Computed values

compound & symmetry & system & method & remark & result & observed \\
\hline
orthorhombic BaBiCuS$_2$Se & Cmcm & - & DFT (r2SCAN) & - & density 6.002 g/cm³; mean distance to the nearest neighbour 2.613 Å; lattice constant a 4.136 Å; lattice constant b 13.73 Å; lattice constant c 10.77 Å; mean distance from the Bi site to its 6 nearest neighbours 2.859 Å & - \\
orthorhombic Cu$_2$NiSn$_3$ & Cmmm & - & hybrid DFT (HSE06) & - & theoretical band gap 0.0 eV & - \\
LiAlSiGeO6 & P2 & +1% biaxial strain in the (010) plane, other dimensions held & evGW0@r2SCAN & - & theoretical band gap 7.8 eV & - \\
C7H5Bi & Pc & - & rVV10 & without LO-TO splitting & top optical phonon 3347 cm-1 & - \\
Sn4Ge4SeSTe6 & Pm & +2% biaxial strain in the (001) plane, other dimensions held & PBE0 & - & theoretical band gap 1.4 eV & - \\
In3GaTe4 & - & sheet & DFT (r2SCAN) & - & hole mass (harmonic mean over directions) 2.702 m_e & - \\
orthorhombic ThTlLiSe$_3$ & Cmcm & - & hybrid DFT (HSE06) & - & theoretical smallest direct gap 2.942 eV; median energy of the optical transitions 5.274 eV & - \\
orthorhombic Sr$_3$SiO & Pnma & +1.2% isotropic strain within the (001) plane & DFT (r2SCAN) & - & mean electron mass 0.20 m_e & - \\
rhombohedral InGa$_2$BSb$_4$ & R3m & under 4 GPa & HISS & - & volume 26 Å³/atom & - \\
α-alane (aluminum trihydride) & - & under 15 GPa & vdW-DF-C09 & - & volume 6 Å³/atom & AlH3 (Pnnm) at ambient pressure: volume 9.52 Å³/atom (293 K, diffraction) \\
tetragonal TaIr$_3$Ga$_2$ & P4/mmm & under 5 GPa & r2SCAN+rVV10 & - & density of states within about 0.2 eV of the Fermi level 0.250 states/eV per atom & - \\
tetragonal CdZnS$_2$ & P$\bar{4}$m2 & -0.8% isotropic strain within the (110) plane & DFT (PBEsol) & - & static permittivity 10 & - \\
triclinic Sc$_2$Si$_4$O$_{11}$ & P$\bar{1}$ & under 1.5 GPa & rev-vdW-DF2 & - & mean electron mass 1.24 m_e & - \\
tetragonal Ti$_2$VIr$_2$CoAl$_2$ & I$\bar{4}$ & - & DFT (PBEsol) & - & net moment 0.3 μB/atom & - \\
tetragonal Ti$_2$FeCu$_9$ & P4/mmm & with the lattice vectors of Ti$_2$FeNi$_9$ & EAM (force field) & - & bulk modulus 148 GPa & - \\
hexagonal CaBi$_2$HfO$_6$ & P$\bar{6}$m2 & - & hybrid DFT (HSE06) & - & onset of strong absorption (10 per μm) 3.757 eV; reflectance at 589 nm 16.27 %; refractive index at 589 nm 2.347; extinction coefficient at 589 nm 0.095; refractive index at 193 nm 2.513; extinction coefficient at 193 nm 1.622 & - \\